(C2H10N2)Br2 (C2/m): calculated and measured properties

### Volume
| source | value | notes |
|---|---|---|
| r2SCAN+rVV10 | 10.47 Å³/atom | calculated |
| r2SCAN+D4 | 10.64 Å³/atom | calculated |
| expt. | 10.63 Å³/atom | 100 K, diffraction |